GaS (gallium sulfide) (R-3m, No. 166) by revPBE0 → calculated E_g (direct) 3.366 eV; vs experimental value: GaS (3-layer polytype, R-3m): band gap 2.55 eV (film, room-temperature photoluminescence)